{"formula": "IrNb", "sg": "P4/mmm", "case": "In_Nb, substituted fraction x = 1/16", "xc": "r2SCAN+rVV10", "substitution energy [eV]": 0.93}
{"formula": "Ir₇Mn", "sg": "I4/mmm", "case": "vanadium atom occupying a manganese lattice site, substituted fraction x = 1/4", "xc": "SevenNet-l3i5 (machine-learned potential)", "substitution energy [eV]": -1.41}
{"formula": "double perovskite LaMgNaO₆Te", "xc": "GGA-PBEsol", "median photon energy of the optical transitions [eV]": 8.864}
{"formula": "(100) AsFe₂Ni surface", "sg": "I4/mmm", "case": "t_film = 7.0 Å", "xc": "PBEsol+DMFT", "largest long-lived d-shell local moment in the paramagnetic state [Bohr magnetons]": 2.557, "highest instantaneous on-site magnetic moment of the d electrons [Bohr magnetons]": 2.744}
{"formula": "Ca₄InSb", "sg": "P4/mmm", "case": "neutral V_Ca, pure-element reservoirs, 24-atom supercell", "xc": "LDA", "defect formation enthalpy ΔHf [eV]": 1.82}
{"formula": "As₇Ga₆In", "sg": "Imm2", "case": "Sb_As (site 4 of 4), substituted fraction x = 1/14", "xc": "HSE", "calculated widest gap in the density of states around EF [eV]": 1.035, "calculated HOMO-LUMO gap [eV]": 1.035}
{"formula": "(100) BaGe₂Mg₂ surface", "sg": "I4/mmm", "case": "t_film = 4.6 Å", "xc": "r²SCAN", "surface energy per unit area [J m-2]": 0.82}
{"formula": "FrLuO2", "sg": "P63/mmc", "case": "neutral Fr vacancy, 32-atom cell", "xc": "GGA-PBEsol", "remark": "doubtful: the cell's symmetry or starting geometry may have kept it from a lower structure", "calculated widest gap in the density of states around EF [eV]": 2.584, "calculated HOMO-LUMO gap [eV]": 0.000}
{"formula": "CrMg₆MnO₈", "sg": "P4/mmm", "case": "neutral V_Mg (site 1 of 3), 32 atoms per supercell", "xc": "GGA-PBEsol", "near-Fermi-level density of states (DOS, window half-width ≈ 0.4 eV) [states/eV per atom]": 0.072, "spin polarization near the Fermi level [%]": 97.64, "cell spin magnetic moment [Bohr magnetons]": 16, "largest local magnetic moment (spin contribution) [Bohr magnetons]": 4.003}
{"formula": "Cr₃MnRuV₃", "sg": "Pmmm", "xc": "HSE", "remark": "doubtful: a missing or small moment may come from starting with too little spin, or none", "E_form [eV/atom]": 0.38}
{"formula": "(100) CaCoGe₂Ni surface", "sg": "I4̄m2", "case": "t_film = 7.9 Å", "xc": "r²SCAN", "near-Fermi-level density of states (DOS, window half-width ≈ 0.2 eV) [states/eV per atom]": 0.521, "spin polarization near the Fermi level [%]": 5.08, "largest local magnetic moment (spin contribution) [Bohr magnetons]": 1.390}
{"formula": "(100) Cu₂S₃Si surface", "sg": "Imm2", "case": "t_film = 10.9 Å", "xc": "GGA-PBEsol", "IP [eV]": 5.33}
{"formula": "Ag₉Au₂Pt₁₆", "sg": "Cm", "case": "intermediate pair", "xc": "GGA-PBEsol", "near-Fermi-level density of states (DOS, window half-width ≈ 0.4 eV) [states/eV per atom]": 0.939, "energy change ΔE on forming the pair from isolated defects [eV]": 0.008}
{"formula": "AuRu₂Sc₃", "sg": "P4/mmm", "xc": "LDA", "remark": "doubtful: it includes the strain energy of another functional's geometry", "E_form [eV/atom]": -0.69}
{"formula": "manganese aluminate spinel", "xc": "MACE-MPA-0 (machine-learned potential)", "remark": "not the ground state", "GH [GPa]": 71.35, "modulus of elasticity (Hill average) [GPa]": 189.8, "elastic constant C11 [GPa]": 243.6, "elastic constant C12 [GPa]": 157.8, "elastic constant C44 [GPa]": 100.4, "Poisson's ratio (Voigt–Reuss–Hill average)": 0.330, "lab value": "shear modulus 88.7 GPa (single crystal, Brillouin scattering), C11 271.3 GPa (single crystal, Brillouin scattering), C12 164.8 GPa (single crystal, Brillouin scattering), C44 124.9 GPa (single crystal, Brillouin scattering)"}
{"formula": "CSi₃", "sg": "Cmme", "xc": "r²SCAN", "near-Fermi-level density of states (DOS, window half-width ≈ 0.4 eV) [states/eV per atom]": 0.129}